Calculations on 2H-aluminum phosphide (10-10) (film thickness 16.7 Å) with PBE+D3 yield an ionisation energy of 5.68 eV. Calculations on ZrTiSi2 (010) (#11) (film thickness 3.7 Å) with LDA yield a work function φ of 4.28 eV. With GGA-PBE, we obtain for Ge-site Bi (Bi_Ge) (next to 4 Si) in SnSi3Ge4 (#38) (biaxially strained by -2.4% in the (010) plane ({110} in cubic notation), 25% replaced by bismuth) an a of 3.969 Å, a lattice parameter b of 8.988 Å, a cell parameter along the c axis of 11.26 Å, an average distance from the dopant site to its 4 nearest neighbors of 2.747 Å and a relative variation of the volume per atom of 9.169 %. Calculations on the (100) surface plane of hafnium oxide (HfO2) (#137) (film thickness 14.2 Å) with HSE06@PBE yield a calculated minimum direct band gap of 5.591 eV. As measured, bulk HfO2 (monoclinic, P21/c) has a smallest direct gap of 5.61 eV (powder, 300 K, diffuse reflectance). With revPBE, we obtain for Sc4AlGaN6 (#8) a m_e* of 0.57 mₑ. With LDA, we obtain for Sr8H8Br7Cl (#12) (small pair separation) (remark: doubtful: it includes the strain energy of another functional's geometry) an E(pair) − E(isolated defects) of -0.020 eV. With PET-OMat-S (machine-learned potential), we obtain for neutral interstitial Ge (Ge_i) in LaAl2Ge2 (#164) (-1.5% biaxial (0001) strain, 45-atom supercell, elemental reference states) a ΔE_f of 1.88 eV. Calculations on HfZrSiGeO8 (I-4m2) with GGA-PBEsol yield an a of 6.638 Å, a cell parameter along the c axis of 6.110 Å, a D_calc of 6.148 g cm⁻³, a mean nearest-neighbor separation of 1.762 Å, an average nearest-neighbor distance around Si (CN = 4) of 1.642 Å and an average nearest-neighbor distance around Ge (CN = 4) of 1.739 Å. With r²SCAN, we obtain for CaBi2 (001) (#63) (film thickness 4.5 Å) (remark: doubtful) a D(E) averaged from about 0.2 eV below to about 0.2 eV above E_F of 0.848 states/eV per atom. With PBE+D3, we obtain for MgZnSi2O6 (#146) (remark: doubtful) a hole effective mass (harmonic mean over directions) of 2.268 mₑ. With GGA-PBE, we obtain for Mn substituting for Ru (next to 1 Ge, 6 Ru and 6 Si) in Ru4GeSi3 (R3) (6.25% Mn) an a of 6.713 Å, a cell parameter along the c axis of 8.328 Å, an average distance from the dopant site to its 13 nearest neighbors of 2.699 Å and a relative variation of the volume per atom of -0.680 %. Calculations on IrCoAl2 (110) (#123) (film thickness 4.1 Å) with GGA-PBEsol yield a D(E) averaged from about 0.2 eV below to about 0.2 eV above E_F of 1.092 states/eV per atom, a spin polarization near the Fermi level of -47.97 % and a highest spin moment of any atom of 0.890 μB. Calculations on a (111) film of NiSi2 (about 9 Å thick, with W for the outermost Si) with GGA-PBEsol (remark: doubtful) yield a net magnetic moment μ of 0.46 μB per atom. Calculations on a 2D sheet of GeSSe (#156) (layer count 3) with PBE+D3 (remark: doubtful) yield a work function φ of 5.53 eV. With GGA-PBE, we obtain for Al-site Ga (Ga_Al) in VAl (#123) (doped with 12.5% gallium) a D(E) averaged from about 0.4 eV below to about 0.4 eV above E_F of 0.763 states/eV per atom. Calculations on InGa2Al2Sb5 (11-20) (#160) (film thickness 4.4 Å) with PET-OMat-S+D3(BJ) (machine-learned potential) yield a surface formation energy of 0.57 J m⁻². Calculations on Nb3AlCN3 (#25) with GGA-PBE yield a D(E) averaged from about 0.4 eV below to about 0.4 eV above E_F of 0.345 states/eV per atom. With SevenNet-0 (machine-learned potential), we obtain for ScGa3O6 (#146) a formation energy from the elements of -2.26 eV atom⁻¹. Calculations on protactinium diantimonide (PaSb2) (#129) with r²SCAN yield an a of 4.331 Å, a cell parameter along the c axis of 8.766 Å, a D_calc of 9.586 g cm⁻³, a mean nearest-neighbor separation of 3.127 Å and a separation of the closest pair of atoms of 3.062 Å. Experimentally, PaSb2 (P4/nmm) has a = 4.277, c = 8.786 Å (ZrSiS type). With r2SCAN+rVV10, we obtain for Pb-site Cu (Cu_Pb) in ScPb2TaO6 (#38) (1 in every 8 substituted) a net spin magnetic moment per cell of 1 μB and a highest spin moment of any atom of 0.632 μB. With GGA-PBEsol, we obtain for LuNiZnIn (110) (#216) (film thickness 6.9 Å) a calculated band-gap energy of 0.00 eV. Calculations on a neutral H vacancy in NaHS (P21/m) (36-atom cell) with LDA yield a net spin magnetic moment per cell of 1 μB and a highest spin moment of any atom of 0.348 μB. Calculations on the (11-20) surface of MgSiN2 (P3m1) (10.8 Å film) with GGA-PBEsol yield a mean nearest-neighbor separation of 1.770 Å, a distance between the top and bottom atomic planes of the slab of 9.923 Å and a separation of the closest pair of atoms of 1.630 Å. Calculations on TiBrCl3 (#1) with r2SCAN+D3(BJ) yield a V/N of 25.7 A^3/atom. Calculations on GaAlNAs (11-20) (#156) (film thickness 7.1 Å) with GGA-PBEsol yield an ionisation energy of 5.00 eV. With GW (G₀W₀@PBEsol), we obtain for α-beryllium chloride a calculated band-gap energy of 9.17 eV. Calculations on SiSn (0001) (#194) (H-passivated thin film, t = 20.7 Å) with HSE06@PBE yield an electron affinity (EA) of 3.80 eV. With GGA-PBE, we obtain for WCoSi (#62) a D(E) averaged from about 0.4 eV below to about 0.4 eV above E_F of 0.688 states/eV per atom. With vdW-DF-cx, we obtain for L12 Fe3Pt a net magnetic moment μ of 2.11 μB per atom. Measurements on it find a saturation moment per atom of 2.2 μB (Cu3Au (L1_2) type, ordered, extrapolated to 0 K, magnetization). With r²SCAN, we obtain for a 2D sheet of chromium thiophosphate (CrPS4) an a of 7.310 Å, a lattice parameter b of 10.86 Å, a mean nearest-neighbor separation of 2.099 Å, an out-of-plane distance between the outermost atoms of 3.709 Å and an average nearest-neighbor distance around P (CN = 4) of 2.047 Å. Calculations on Al5P2As3 (100) (#119) (film thickness 4.0 Å) with r²SCAN yield a mean nearest-neighbor separation of 2.331 Å, a distance between the top and bottom atomic planes of the slab of 2.959 Å and a separation of the closest pair of atoms of 2.279 Å. Calculations on a neutral Al-on-In antisite in InGaAl2N4 (Pm) (32-atom cell, from the pure elements) with GGA-PBEsol yield a ΔE_f of -3.22 eV.